{"compound": "Ca6Si2O", "space_group": "Fm-3m", "method": "SevenNet-l3i5 (machine-learned potential)", "Hill shear modulus [GPa]": 27.22, "polycrystalline Young's modulus (Hill) [GPa]": 67.66, "stiffness matrix element C11 [GPa]": 71.52, "stiffness matrix element C12 [GPa]": 30.05, "stiffness matrix element C44 [GPa]": 32.65, "Poisson's ratio from the Hill-averaged bulk and shear moduli": 0.243}
{"compound": "Mg6 Te8 Zr1", "space_group": "Fm3̄m, No. 225", "method": "r2SCAN", "calculated electronic band gap [eV]": 0.77}
{"compound": "RhZnCu4", "space_group": "F-43m", "method": "r2SCAN", "E_f [eV/atom]": 0.03}
{"compound": "Au1 Li3", "space_group": "Pm3̄m, No. 221", "method": "HISS", "calculated electronic band gap [eV]": 0.00}
{"compound": "Cd1 Hg1 Mg1 S3", "space_group": "P3m1, No. 156", "method": "PBEsol", "bulk modulus B [GPa]": 60}
{"compound": "Hf2PtSSe5", "space_group": "P3m1", "system": "at 4 GPa", "method": "r2SCAN+rVV10", "cell parameter a [Å]": 3.655, "cell length c [Å]": 16.68, "crystal density [g/cm³]": 8.420, "average distance from each atom to its closest neighbor [Å]": 2.570, "mean bond length between the Hf site and its 6 nearest neighbours [Å]": 2.638}
{"compound": "Ga1 Hf2 N1", "space_group": "R3m, No. 160", "system": "external pressure of 10 GPa", "method": "r2SCAN", "mean density of states in a window of roughly ±0.2 eV centred on EF [states/eV per atom]": 0.313, "average electron speed at the Fermi level [10⁵ m/s]": 5.637, "intraband plasma frequency ωp (isotropic average) [eV]": 4.484, "unscreened plasma energy in the basal plane [eV]": 4.925, "ħω_p,c [eV]": 3.436, "mean ρ0 × λ over crystal directions [10⁻¹⁶ Ω m²]": 15.45}
{"compound": "Ga2 Mg3 O6", "space_group": "R3m, No. 160", "system": "(0001) biaxial strain, ε = -1.6%", "method": "HSE06", "calculated electronic band gap [eV]": 4.48}
{"compound": "C1 V2", "space_group": "P3̄m1, No. 164", "measured": "C1 V2 (Pbcn): volume = 10.99 Å³/atom (diffraction)", "method": "rVV10", "volume per atom [A^3/atom]": 11.0}
{"compound": "Ge4SSeTe2", "space_group": "R3m", "method": "HSE06", "calculated electronic band gap [eV]": 0.57}
{"compound": "Au1 Li1 Mg1 Ti1", "space_group": "F4̄3m, No. 216", "method": "PET-MAD-S 1.6 (machine-learned potential)", "lowest Γ-point phonon frequency excluding acoustic modes (imaginary reported as negative) [cm⁻¹]": 150.4}
{"compound": "O1 Sc3", "space_group": "P6₃22, No. 182", "method": "PBEsol", "E_f [eV/atom]": -1.52}